Task: estimate the PET-MAD-S 1.6 (machine-learned potential) result for LaCuInGa2 (space group Imm2).
Answer: ΔE_f -0.56 eV atom⁻¹

Q: What does OFR2 give for Hf₄Co₂NiPd intermetallic (space group Pmm2, orthorhombic) ((1,1) superlattice) (remark: doubtful: it includes the strain energy of another functional's geometry)?
A: The ΔE_f is -0.49 eV atom⁻¹.

Task: estimate the GGA-PBEsol result for NbW₃ intermetallic (space group Immm, orthorhombic).
Answer: incompressibility 286 GPa

Q: What does GGA-PBEsol give for FeCoPt₆ intermetallic (space group R3̄m, rhombohedral) ((2,2) superlattice)?
A: The N(E) within ~0.4 eV of E_F is 1.224 states/eV per atom, the electron spin polarization in an energy window around E_F is -39.69 %, the highest spin magnetic moment among all atomic sites is 3.106 Bohr magnetons, the magnetocrystalline anisotropy energy (positive for an easy axis) is 0.082 meV per atom, the volumetric magnetocrystalline anisotropy K_mc (positive for easy axis, negative for easy plane) is 0.930 MJ/m³ and the orbital moment m_orb of the most strongly magnetic element is 0.080 Bohr magnetons.

Q: What does HSE give for eta carbide (Fe₂C) (remark: doubtful)?
A: The ΔE_f is 0.42 eV atom⁻¹.
As measured, Fe2C (phase not stated) has a formation enthalpy of 4.93 kcal/mol (298 K).

Task: estimate the GGA-PBEsol result for ordered Al₀.₅In₀.₅B₂ (space group Pmma, orthorhombic) ((2,2) superlattice).
Answer: theoretical density 5.143 g/cm³, avg. NN distance r_NN 2.002 Å, length of lattice vector a 3.089 Å, lattice parameter b 3.591 Å, c-axis length 10.77 Å and average distance from Al to its 12 nearest neighbors 2.515 Å

Q: What does MACE-MPA-0 (machine-learned potential) give for CrFeSiGe (space group P4/nmm, tetragonal) ((1,1) superlattice)?
A: The incompressibility is 138 GPa.

Task: estimate the DFT-LDA result for LiCuSiS₃ (space group P1, triclinic) ((1,1) superlattice) (remark: doubtful).
Answer: electron effective mass m* 0.53 m0

Q: What does GGA-PBEsol give for Co4LiGaGe2 (space group P4/mmm) (1 + 1 superlattice)?
A: The theoretical density is 8.574 g/cm³, the avg. NN distance r_NN is 2.428 Å, the length of lattice vector a is 3.983 Å, the c-axis length is 5.588 Å, the average distance from Ga to its 8 nearest neighbors is 2.423 Å and the average distance from Li to its 8 nearest neighbors is 2.442 Å.

Task: estimate the HSE result for titanium cobalt silicide (TiCoSi) (space group Pnma, orthorhombic).
Answer: ΔE_f -0.67 eV atom⁻¹

Task: estimate the GGA-PBEsol result for BaSrCa4SeTe5 (space group C2/m) (2 + 2 superlattice) (remark: doubtful).
Answer: electron effective mass m* 0.35 m0

Q: What does GGA-PBEsol give for V₄Pt intermetallic (space group R3̄m, rhombohedral)?
A: The mean atomic volume is 13.3 Å3/atom.

Task: estimate the GGA-PBEsol result for TaNbMo8 (space group P4/m) (1 + 1 superlattice).
Answer: N(E) within ~0.4 eV of E_F 0.534 states/eV per atom

Task: estimate the HSE result for a sheet of Mn2SSe2 (two layers, turned 180°, Se over S).
Answer: theoretical bandgap 0.00 eV

Task: estimate the r²SCAN result for SnAu (space group P6/mmm) (4 + 4 superlattice).
Answer: N(E) within ~0.4 eV of E_F 0.360 states/eV per atom

Q: What does GGA-PBEsol give for TaNbCo₈Cu₂ intermetallic (space group P4̄m2, tetragonal) ((1,1) superlattice)?
A: The ΔE_f is -0.09 eV atom⁻¹.

Q: What does r2SCAN-L give for Y2Hf4C3N3 (space group P2/m) (1 + 1 superlattice)?
A: The N(E) within ~0.4 eV of E_F is 0.157 states/eV per atom.

Task: estimate the EAM (force field) result for Ti₄Ni₃Pt₃ intermetallic (space group Amm2, orthorhombic) ((1,1) superlattice).
Answer: G_Hill 38.90 GPa, Hill-averaged Young's modulus 107.8 GPa, highest Gamma-point phonon wavenumber of the calculated cell 291.9 1/cm, VRH Poisson's ratio 0.386, v_L (polycrystal) 4.397 km/s and speed of sound (shear waves, polycrystal) 1.894 km/s

Task: estimate the EAM (force field) result for Ni₂AgPb intermetallic (space group I4/mmm, tetragonal).
Answer: mean atomic volume 17.3 Å3/atom

Task: estimate the r²SCAN result for chalcopyrite CuInS2 (space group I-42d).
Answer: ΔE_f -0.65 eV atom⁻¹
In experiments on it, the formation enthalpy is -222 kJ/mol (give or take 0.034, from 902 to 1,110 K, by Knudsen-cell mass spectrometry).

Q: What does HSE give for Y₂Pt₂NiPdIn₂ (space group P3m1, trigonal) ((2,2) superlattice)?
A: The theoretical bandgap is 0.00 eV.

Q: What does GGA-PBEsol give for ordered Pd₂Te₀.₅S₀.₅ (space group P3̄m1, trigonal) ((2,2) superlattice)?
A: The θ_D from elastic constants is 201.6 K.

Task: estimate the r²SCAN result for Mn₂Pd₄SiGe (space group Amm2, orthorhombic) ((1,1) superlattice).
Answer: N(E) within ~0.4 eV of E_F 0.323 states/eV per atom, electron spin polarization in an energy window around E_F -8.52 % and highest spin magnetic moment among all atomic sites 4.091 Bohr magnetons

Task: estimate the r²SCAN result for Cu₃Ag₃In₂ intermetallic (space group R3̄m, rhombohedral) ((2,2) superlattice).
Answer: ΔE_f 0.03 eV atom⁻¹

Task: estimate the HSE result for AgGaSeS (space group Pmm2, orthorhombic) ((1,1) superlattice).
Answer: average distance from S to its 4 nearest neighbors 2.435 Å

Q: What does GGA-PBEsol give for La4Se3S3 (space group Pm) (1 + 1 superlattice)?
A: The optical transition energy (median) is 4.758 eV.

Task: estimate the r²SCAN result for MnIr₃ intermetallic (space group P6₃/mmc, hexagonal) (remark: not the ground state).
Answer: N(E) within ~0.4 eV of E_F 1.051 states/eV per atom, electron spin polarization in an energy window around E_F 44.92 % and highest spin magnetic moment among all atomic sites 3.409 Bohr magnetons

Task: estimate the r2SCAN+D3(BJ) result for cesium lutetium scandium telluride (Cs₂LuScTe₄) (space group R3̄m, rhombohedral) ((2,2) superlattice).
Answer: electron effective mass m* 0.76 m0

Task: estimate the v2-sregTM result for scandium indium gallium sulfide (Sc₄InGaS₂) (space group P3̄m1, trigonal) ((2,2) superlattice).
Answer: N(E) within ~0.4 eV of E_F 0.539 states/eV per atom

Q: What does vdW-DF2 give for Hf₂ZrScNb₄ intermetallic (space group Cmm2, orthorhombic) ((1,1) superlattice)?
A: The mean atomic volume is 21.5 Å3/atom.

Q: What does PET-OMat-S (machine-learned potential) give for Ir₂PtNi intermetallic (space group I4̄m2, tetragonal)?
A: The ΔE_f is 0.00 eV atom⁻¹.

Q: What does rVV10 give for HfTaTeSSe2 (space group Pm) (1 + 1 superlattice)?
A: The N(E) within ~0.4 eV of E_F is 0.474 states/eV per atom.